## HfZrS4 (P2/m, #10), free-standing 2D crystal, 2 layers
r2SCAN+D3(BJ)-ATM results
calculated smallest direct gap: 1.492 eV

## Pb2STe (C2/m, #12)
HSE06@PBE results
calculated smallest direct gap: 0.886 eV

## pyrite-type ZnSe2 (Pa-3, #205), (1 1 0)-oriented surface, 9.0 Å film
PBE+D3(BJ) results
calculated smallest direct gap: 0.931 eV

## Ga2Al3As4Sb (R3m, #160), (11-20)-oriented surface, 4.1 Å film
optB88-vdW results
calculated smallest direct gap: 1.819 eV

## BaAu2PbO4 (C2/m), (010) surface, 3.8 Å film
DFT-r2SCAN results
calculated smallest direct gap: 0.843 eV

## AlB2P3 (P3m1, #156), (11-20)-oriented surface, 8.5 Å film
HSEsol results
calculated smallest direct gap: 1.512 eV

## Si (Ia-3, #206), (0 0 1)-oriented surface, 13.3 Å film, hydrogen-capped
DFT (LDA) results
remark: doubtful: the gap is so narrow that the bands may be crossed or inverted
calculated smallest direct gap: 0.039 eV
observed: bulk Si (Ia-3): band gap = 0.03 eV (far-infrared transmission)

## Cs2SiF6 (Fm-3m, #225)
r2SCAN+rVV10 results
calculated smallest direct gap: 8.143 eV